Task: estimate the PBEsol result for SrBaNI (P63mc, #186).
Answer: shear modulus (Hill average) 22.05 GPa, Young's modulus (Hill average) 56.52 GPa, elastic constant C11 70.76 GPa, elastic constant C12 30.81 GPa and elastic constant C13 25.44 GPa

Q: What does PBEsol give for BaIr (R-3m, #166)?
A: The density of states within about 0.2 eV of the Fermi level is 1.196 states/eV per atom, the mean Fermi velocity is 2.820 10⁵ m/s and the largest spin moment on one atom is 0.111 μB.

Q: What does OFR2 give for TaAl3 (P4/mmm, #123)?
A: The volume is 16.3 Å³ per atom.
In the lab, TaAl3 (I4/mmm) shows a volume of 15.75 Å³/atom (293 K, diffraction).

Task: estimate the evGW0@r2SCAN result for HfPb2GeO8 (Cmm2, #35).
Answer: calculated smallest direct gap 1.262 eV

Q: What does r2SCAN give for Cd2Mg3ZnO6 (P1)?
A: The elastic Debye temperature is 388.8 K.

Task: estimate the LDA result for TaPt2SSe5 (P3m1, #156) (at 2 GPa).
Answer: calculated band gap 0.00 eV

Task: estimate the r2SCAN result for MgHg4O5 (I-4).
Answer: energy of formation -0.74 eV per atom

Task: estimate the HSE06 result for Nb5W (Cmmm, #65) (remark: without LO-TO splitting).
Answer: top optical phonon 237 cm⁻¹

Q: What does SevenNet-0 (machine-learned potential) give for Zr2V2W3 (R-3m, #166)?
A: The elastic constant C44 is 20.12 GPa, the Poisson's ratio (Hill average) is 0.443, the longitudinal speed of sound in a polycrystal is 4.378 km/s, the transverse speed of sound in a polycrystal is 1.399 km/s and the elastic Debye temperature is 184.7 K.

Task: estimate the rSCAN result for zincblende AlAs (F-43m, #216) (+1.5% biaxial strain in the (110) plane).
Answer: energy relative to the unstrained cell 5.053 meV/atom and mean in-plane stress, positive in tension 2.366 GPa

Task: estimate the PET-MAD-S 1.6 (machine-learned potential) result for KAgSbCl6 (C2) (remark: without LO-TO splitting).
Answer: top optical phonon 251 cm⁻¹

Task: estimate the PET-MAD-S 1.6 (machine-learned potential) result for Zr2Si2TeSe (P4mm).
Answer: shear modulus (Hill average) 41.30 GPa, Young's modulus (Hill average) 96.08 GPa, elastic constant C11 175.2 GPa, elastic constant C12 49.40 GPa, elastic constant C13 28.15 GPa and elastic constant C33 29.43 GPa

Task: estimate the HSE06+BSE result for K2SiCl6 (Fm-3m, #225) (on the lattice of Rb2SiCl6).
Answer: binding energy of the lowest direct exciton 1.594 eV and refractive index at 589 nm with excitons 1.787

Task: estimate the revTPSS result for Ca2YZn3 (P4/mmm, #123).
Answer: density of states within about 0.2 eV of the Fermi level 0.735 states/eV per atom

Task: estimate the r2SCAN result for TiMnRhGe (F-43m, #216) (on the lattice of TiMnRhSn) (remark: doubtful).
Answer: net moment 0.75 μB per atom

Task: estimate the DD-r2SCANH result for Ga3AlPAs3 (R3m) (+2.4% biaxial strain in the (11-20) plane).
Answer: calculated band gap 1.43 eV

Task: estimate the PBEsol result for YLaNi4Ga2 (P-6m2, #187).
Answer: lowest optical phonon at the zone centre (negative if imaginary) 62.98 cm⁻¹, resistivity from phonons at 300 K (in the basal plane) 16.79 μΩ cm, resistivity from phonons at 300 K (along c) 45.39 μΩ cm, electron-phonon coupling constant λ 0.383 and electrons' mean free path at 300 K 5.737 nm

Task: estimate the HSE06 result for Al4SiC4 (P63mc) (-1.5% biaxial strain in the (0001) plane) (remark: without LO-TO splitting).
Answer: top optical phonon 925 cm⁻¹

Task: estimate the rVV10 result for W2MoS6 (Cm, #8) (-1.2% biaxial strain in the (001) plane).
Answer: lowest optical phonon at the zone centre (negative if imaginary) 104.8 cm⁻¹

Task: estimate the rVV10 result for Hf3ZrTi2N6 (P-6m2, #187).
Answer: density of states within about 0.4 eV of the Fermi level 0.312 states/eV per atom

Q: What does Stillinger-Weber (force field) give for Cd2HgZnTe4 (P-4m2, #115)?
A: The volume is 32.4 Å³ per atom.

Q: What does SG4 give for In2AlN3 (P-3m1) (-2.4% biaxial strain in the (0001) plane, other dimensions held)?
A: The calculated band gap is 1.43 eV.

Q: What does r2SCAN give for Mg2Cd2SeTe3 (Fmm2, #42) (remark: without LO-TO splitting)?
A: The top optical phonon is 272 cm⁻¹.

Task: estimate the r2SCAN result for NaLiCa2AsP (Pmm2, #25) (1 + 1 superlattice).
Answer: mean electronic relative permittivity 5.644 and long-wavelength refractive index (mean over directions) 2.376

Q: What does LDA give for MgBePN3 (Cm, #8)?
A: The mean electron mass is 0.52 electron masses.

Q: What does PBEsol give for RbK4CuO2Te (P4/mmm, #123)?
A: The energy of formation is -1.08 eV per atom.

Task: estimate the vdW-DF-cx result for MgCrO4 (Cmcm, #63).
Answer: energy of formation -2.35 eV per atom
Experiment gives MgCrO4 (phase not stated) a formation enthalpy of -318.3 kcal/mol.

Q: What does PET-MAD-S 1.6 (machine-learned potential) give for CsCaLaI6 (P312, #149)?
A: The energy of formation is -1.96 eV per atom.

Q: What does GW (G₀W₀@r2SCAN) give for CdHg3Zn4Te8 (P3m1, #156)?
A: The calculated band gap is 0.81 eV.

Task: estimate the HSE06 result for HfIrGe2 (P4/nmm, #129).
Answer: energy of formation -0.62 eV per atom

Task: estimate the PET-MAD-S 1.6 (machine-learned potential) result for ordered GeS0.5Se0.5 (I41/amd, #141).
Answer: volume 21.2 Å³ per atom

Q: What does rev-vdW-DF2 give for Y2PdRh (P4/mmm, #123)?
A: The energy of formation is -0.89 eV per atom.